Computed values

According to PBE, trigonal Ga-Ni compound Ga$_3$Ni$_2$ (P$\bar{3}$m1) has a c-axis resistivity–mean free path product of 18.41 10⁻¹⁶ Ω m².
According to MACE-MPA-0 (machine-learned potential), tetragonal In$_2$YAlN$_4$ (indium yttrium aluminum nitride) (I$\bar{4}$) has an arithmetic mean of the Voigt and Reuss shear moduli of 47.50 GPa, an isotropic Young's modulus in the Voigt–Reuss–Hill (VRH) scheme of 126.5 GPa, a stiffness matrix element C11 of 170.1 GPa, a stiffness matrix element C12 of 104.0 GPa, a stiffness matrix element C13 of 105.2 GPa and a stiffness matrix element C33 of 156.3 GPa.
According to PBEsol+D3, monoclinic LiO$_3$Cl (P2$_1$/m) (remark: doubtful: it relaxed to a cell whose proportions differ from the given one's by over 8%) has a m$_e$* of 2.73 m₀.
At the HSE06 level, cubic SrVO$_3$ (remark: doubtful) shows a total magnetic moment per atom of 0.20 μ_B/atom.
According to PBE, tetragonal PbTiO3 (P4mm) (-3.6% biaxial strain in the (110) plane, other dimensions held) (remark: doubtful) has a m$_e$* of 0.82 m₀.
According to PBE, hexagonal CoSe (cobalt selenide) (P6$_3$/mmc) (remark: without LO-TO splitting) has a highest phonon wavenumber at q = 0 (without LO–TO splitting) of 229 cm^-1.
At the MACE-MPA-0 (machine-learned potential) level, monoclinic CoNi$_3$Ge$_2$Si$_2$ (Pm) (remark: without LO-TO splitting) shows a highest phonon wavenumber at q = 0 (without LO–TO splitting) of 338 cm^-1.
At the PBEsol level, hexagonal Ba-Y-Zr compound BaY$_2$Zr (P$\bar{6}$m2) shows a mean atomic volume of 31.9 Å³/atom.
At the r2SCAN level, monoclinic PtNi$_3$GeSi$_3$ (Pm) shows a mean atomic volume of 13.1 Å³/atom.
According to HSE06, trigonal La$_3$Sc$_2$InN$_6$ (lanthanum scandium indium nitride) (P3m1) has a theoretical minimum direct band gap of 1.456 eV.
At the PBE level, dolomite-type MgCdC2O6 (R-3) (-0.5% biaxial strain in the (0001) plane) shows a mean atomic volume of 10.7 Å³/atom. Measurements on unstrained MgCdC2O6 (R-3) find a volume of 10.30 Å³/atom (diffraction).
According to PBE+D3(BJ), monoclinic W$_4$SeS$_7$ (Cm) (biaxially strained by -0.8% in the (100) plane) has a directionally averaged hole effective mass (harmonic mean) of 0.695 m₀, an elastic strain energy of 2.220 meV per atom and a mean in-plane stress σ$_∥$ (positive = tensile) of -2.415 GPa.